AgAlSiTe4 (I-4, tetragonal) by r²SCAN+rVV10 -> cell volume per atom 30.3 A^3/atom
LaYH4 (P4/nmm, tetragonal), superlattice with a 2 + 2 repeat by r2SCAN -> cell volume per atom 13.4 A^3/atom
In3Ga2P2Sb3 (C2) by r2SCAN -> cell volume per atom 28.6 A^3/atom
CaO (Pm-3m, cubic) by LDA -> cell volume per atom 11.6 A^3/atom; vs measured: CaO (Fm-3m): volume = 13.91 Å³/atom (diffraction)
ordered AuAlSe1.5Te0.5 (C2, monoclinic) by OFR2 -> cell volume per atom 25.0 A^3/atom
Ti4VIr3 (I4/mmm, tetragonal) by PBEsol -> cell volume per atom 14.4 A^3/atom
Y5RuAl4 (P4/mmm, tetragonal) by r²SCAN+D3(BJ) -> cell volume per atom 22.2 A^3/atom
NbPdGa (P63/mmc, hexagonal) by r2SCAN -> cell volume per atom 15.7 A^3/atom
GeSb2Se2Te2 (R-3m, rhombohedral) by PET-OMat-S (machine-learned potential) -> cell volume per atom 27.5 A^3/atom
La2SeO5 (Aem2) by r²SCAN+rVV10 -> cell volume per atom 16.5 A^3/atom
Ti3Mo3PtAl (R3, rhombohedral) by r2SCAN -> cell volume per atom 15.6 A^3/atom
La3CuAl3Ge2 (P-62m, hexagonal) by HSE06 -> cell volume per atom 22.6 A^3/atom
Ca2Sc2Si2O (I4/mmm) by r2SCAN -> cell volume per atom 20.5 A^3/atom
PdAuZn (Cm, monoclinic) by HSE06 -> cell volume per atom 15.5 A^3/atom
SnZrCl6 (R-3) by HSEsol -> cell volume per atom 27.4 A^3/atom
AlB2-type HfB2, +1.5% (10-10) biaxial strain by PET-MAD-S 1.6 (machine-learned potential) -> cell volume per atom 10.0 A^3/atom; vs measured: unstrained HfB2 (P6/mmm): volume = 9.90 Å³/atom (diffraction)
YScAg3 (Cmcm, orthorhombic) by PET-MAD-S 1.6 (machine-learned potential) -> cell volume per atom 20.9 A^3/atom
V2MoRu (Fm-3m) by HSE06 -> cell volume per atom 13.5 A^3/atom
Au3Sn6BiSb2 (C2/m), +1.5% uniaxial strain along [001] by HSE06 -> cell volume per atom 26.1 A^3/atom
Zr3MoRu2Si3 (Amm2, orthorhombic) by r²SCAN+D3(BJ) -> cell volume per atom 15.9 A^3/atom
Mg3AgCu2 (P-3m1, trigonal) by PBEsol -> cell volume per atom 16.0 A^3/atom
K3NbSe4 (I-43m, cubic) by TPSSh -> cell volume per atom 33.5 A^3/atom
CaYB2O6 (R-3) by MACE-MPA-0 (machine-learned potential) -> cell volume per atom 12.9 A^3/atom
stannite Cu2ZnGeS4 (I-42m, tetragonal) by r2SCAN -> cell volume per atom 18.5 A^3/atom
ordered In0.5Al0.5P (P3m1, trigonal), +1.5% (0001) biaxial strain by PBEsol -> cell volume per atom 23.3 A^3/atom
FeAl2 (Fddd, orthorhombic) by LDA -> cell volume per atom 12.2 A^3/atom
Ga2Zn (C2/m, monoclinic) by HSE06 -> cell volume per atom 17.3 A^3/atom
ordered Sr0.5Ca0.5O (I41/amd, tetragonal) by PBEsol+D3(BJ) -> cell volume per atom 14.9 A^3/atom
MgHfPtZn (F-43m, cubic), -0.75% (001) biaxial strain by PBEsol -> cell volume per atom 16.6 A^3/atom
NaHSe (P21/m) by HSE06 -> cell volume per atom 19.7 A^3/atom
Ba2CuNiGe6 (Amm2, orthorhombic), 8 GPa by SG4 -> cell volume per atom 18.3 A^3/atom
inverse Heusler Fe2CoGa by HSE06 -> cell volume per atom 12.7 A^3/atom; vs measured: Fe2CoGa (Fm-3m): volume = 11.99 Å³/atom (diffraction)